Computed values

Li3Sb2(BO3)3 [P2_1/c, no. 14] by r²SCANh → cell volume per atom 11.1 A^3/atom
Ruddlesden-Popper Ba2SnO4 [I4/mmm] by HSE06+D3 → cell volume per atom 15.8 A^3/atom [lab value: volume = 16.17 Å³/atom (diffraction)]
BiU2N2 [I4/mmm, no. 139] by r²SCAN → cell volume per atom 19.5 A^3/atom [lab value: volume = 19.37 Å³/atom (diffraction)]
PbSe [Cmcm, no. 63] by vdW-DF3-opt2 → cell volume per atom 28.5 A^3/atom [lab value: PbSe (Fm-3m): volume = 28.45 Å³/atom (120 K, diffraction)]
Mn3(SeO3)4 [P2_1/c, no. 14] by r²SCAN+U+rVV10 → cell volume per atom 13.7 A^3/atom
YU2Ni9 [R-3m, no. 166] by r²SCAN → cell volume per atom 13.8 A^3/atom
RePd [P4/mmm, no. 123] by r²SCAN → cell volume per atom 14.6 A^3/atom
CaPtGa [Pnma, no. 62] by r²SCAN → cell volume per atom 19.8 A^3/atom [lab value: volume = 20.14 Å³/atom (diffraction)]
CeTe2I2 [C2/m] by r²SCAN+rVV10 → cell volume per atom 40.2 A^3/atom
HgIn4Te3 [I-42m, no. 121] by r²SCAN+rVV10 → cell volume per atom 37.3 A^3/atom
Nb9O21(AsO4) [C2, no. 5] by r²SCAN → cell volume per atom 13.6 A^3/atom
Na2GeP2 [Ibam, no. 72] by r²SCAN+rVV10 → cell volume per atom 22.7 A^3/atom
MgZn2P2 [P-3m1, no. 164] by HSE06 → cell volume per atom 17.5 A^3/atom
LiVAs [P4/nmm, no. 129] by r²SCAN → cell volume per atom 16.1 A^3/atom
NaNb3O6 [Immm, no. 71] by HSE06 → cell volume per atom 11.8 A^3/atom
Er2Ni2Sn [P4/mbm] by r²SCAN → cell volume per atom 19.0 A^3/atom